Na2Li2SrP2 (space group R-3m, no. 166)
functional: r2SCAN
volume: 20.8 Å^3/atom

MgCd2SSe2 (space group Cmc21)
functional: PBEsol
volume: 26.2 Å^3/atom

SrPdS (space group I4_1md, no. 109)
functional: PBEsol
volume: 20.9 Å^3/atom

Ti8Ru3Cu5 (space group P4mm, no. 99)
functional: PBEsol
volume: 14.0 Å^3/atom

In2GaAlP4 (space group R3m, no. 160)
functional: GFN1-xTB (tight binding)
volume: 24.0 Å^3/atom

C6Br4O6Ru2 (space group C2/m, no. 12)
functional: r2SCAN+D3(BJ)
volume: 19.3 Å^3/atom

B2 MgY
functional: LDA
volume: 25.5 Å^3/atom
measured: volume = 27.37 Å³/atom (diffraction)

AuCdAlTe3 (space group Cm)
functional: vdW-DF-cx
volume: 32.1 Å^3/atom

COS (space group R3m, no. 160), -1% (10-10) biaxial strain
functional: r2SCAN+D3(BJ)
volume: 20.5 Å^3/atom

Cd2InBiO6 (space group R3, no. 146)
functional: PBEsol
volume: 13.4 Å^3/atom

PbHg3SSe3 (space group P3m1, no. 156), -4.5% (0001) biaxial strain
functional: r2SCAN
volume: 29.3 Å^3/atom

TaNbPtCo3 (space group R3m, no. 160)
functional: PBEsol
volume: 13.3 Å^3/atom

Sn3Ge12C (space group P3m1, no. 156)
functional: MACE-MPA-0 (machine-learned potential)
volume: 24.2 Å^3/atom

Ni6SiGe (space group P4/mmm), +1% uniaxial strain along [100]
functional: PBEsol
volume: 10.7 Å^3/atom

Mn3CoNi4 (space group P4/mmm, no. 123), +1.5% (001) biaxial strain
functional: MEAM (force field)
volume: 11.6 Å^3/atom

Y4CdAuZn2 (space group Pmm2, no. 25)
functional: r2SCAN
volume: 23.6 Å^3/atom

Hf2Ge (space group I4/mcm, no. 140)
functional: PBEsol
volume: 18.8 Å^3/atom

Y4S3O4 (space group Amm2, no. 38), pressure: 3 GPa
functional: PBEsol
volume: 16.0 Å^3/atom

NbCrIr6 (space group P4/mmm, no. 123)
functional: SevenNet-l3i5 (machine-learned potential)
volume: 14.5 Å^3/atom

L10 AuCu, -0.8% axial strain in the [110] direction
functional: EAM (force field)
remark: doubtful: it relaxed to a cell whose proportions differ from the given one's by over 8%
volume: 14.1 Å^3/atom
measured: unstrained AuCu (P4/mmm): volume = 14.39 Å³/atom (diffraction)

VMn2Ge (space group P4/mmm, no. 123), -1.2% (100) biaxial strain
functional: OFR2
volume: 11.5 Å^3/atom

PbMnMgF6 (space group P312, no. 149)
functional: PBEsol
volume: 14.6 Å^3/atom

La2PdZnO6 (space group R-3, no. 148)
functional: PBEsol
volume: 12.2 Å^3/atom

In3BP4 (space group Imm2, no. 44), -2.4% (001) biaxial strain
functional: PBEsol
volume: 21.9 Å^3/atom

MnFe2Ni5 (space group Cmmm, no. 65)
functional: PBEsol
volume: 10.8 Å^3/atom

MnNiSn (space group F-43m)
functional: WC
volume: 16.2 Å^3/atom

FeGaSn (space group Pmmm, no. 47)
functional: MACE-MPA-0 (machine-learned potential)
remark: not the ground state
volume: 17.7 Å^3/atom

SnPt4S3Se7 (space group P3m1, no. 156), -2.25% (0001) biaxial strain
functional: rev-vdW-DF2
volume: 20.8 Å^3/atom

Pt2Ni2AgRu3 (space group P1, no. 1)
functional: r2SCAN
volume: 13.6 Å^3/atom

LuTaN2O (space group P4mm, no. 99), pressure: 10 GPa
functional: HSE12s+SOC
volume: 12.5 Å^3/atom

CoNiSi2 (space group P2_1, no. 4), +3.6% (010) biaxial strain
functional: PET-OMat-S (machine-learned potential)
volume: 11.5 Å^3/atom

L12 TiNi3 (space group Pm-3m, no. 221)
functional: PBEsol
volume: 11.2 Å^3/atom
measured: TiNi3 (P63/mmc): volume = 11.67 Å³/atom (diffraction)